First-principles data

Task: estimate the evGW0@r²SCAN result for platinum disulphide (space group R-3m, no. 166) (-1.2% biaxial strain in the (0001) plane).
Answer: calculated direct gap Eg,dir 1.701 eV

Q: What does PBEsol0+SOC give for cadmium metaborate (space group Cccm, no. 66) (+0.8% uniaxial strain along [100])?
A: The calculated direct gap Eg,dir is 5.577 eV.

Task: estimate the B1WC result for HfTi3Si2C6 (space group P3m1).
Answer: calculated direct gap Eg,dir 1.635 eV

Task: estimate the DFT-r2SCAN result for Ga2 Ru1 (space group Fddd, no. 70) (+1% biaxial strain in the (100) plane).
Answer: calculated direct gap Eg,dir 1.143 eV

Task: estimate the HSE06+D3(BJ) result for Cl4 Na1 O1 Ta1 (space group C2, no. 5).
Answer: calculated direct gap Eg,dir 4.150 eV

Task: estimate the DFT-HSE06 result for barium indium oxide (space group P4/mmm, no. 123).
Answer: calculated direct gap Eg,dir 2.293 eV
In the lab, Ba2In2O5 (Ima2) shows an optical gap of 2.94 eV (at an unstated temperature, by diffuse reflectance spectroscopy, on a polycrystal).

Task: estimate the WC result for aluminium arsenide (+3% uniaxial strain along [110]).
Answer: calculated direct gap Eg,dir 1.638 eV
As measured, unstrained AlAs (zinc blende, F-43m) has a smallest direct gap of 2.9 eV (photoresponse of surface barrier contact).

Task: estimate the SCAN0 result for In2TeSSe (space group Cc).
Answer: calculated direct gap Eg,dir 3.108 eV

Task: estimate the r²SCAN-L result for Ag1 O1 Te1 (space group P1, no. 1).
Answer: calculated direct gap Eg,dir 1.462 eV

Q: What does DFT-HSE06 give for Na2Cu2ZrS4 (space group C2/m)?
A: The calculated direct gap Eg,dir is 0.844 eV.

Q: What does ωB97X give for chalcopyrite copper aluminum selenide (+2% biaxial strain in the (100) plane)?
A: The calculated direct gap Eg,dir is 6.695 eV.
Experiment gives unstrained CuAlSe2 (I-42d) a band gap of 2.67 eV (295 K).

Task: estimate the TASK result for ordered Rb0.5Li0.5GaS2 (space group I-4, no. 82) (+3% biaxial strain in the (100) plane, other dimensions held).
Answer: calculated direct gap Eg,dir 3.791 eV

Q: What does DFT-HSE06 give for ordered In0.25Ga0.75N (space group R3m, no. 160) (+1.5% shear strain between [1-100] and [11-20])?
A: The calculated direct gap Eg,dir is 1.715 eV, the elastic strain energy is 0.927 meV atom⁻¹ and the σ_shear is 1.599 GPa.
Experimentally, In0.25Ga0.75N (alloy, wurtzite, P63mc) has a band gap of 2.71 eV (film, spectroscopic ellipsometry).

Task: estimate the DFT-HSE06 result for Cs1 Ga1 S2 (space group C2, no. 5).
Answer: calculated direct gap Eg,dir 4.173 eV

Task: estimate the M06 result for ordered NaGa0.5Al0.5O2 (space group I-4, no. 82).
Answer: calculated direct gap Eg,dir 6.240 eV

Task: estimate the DFT-r2SCAN result for B3 Ga1 N4 (space group P3m1, no. 156).
Answer: calculated direct gap Eg,dir 3.622 eV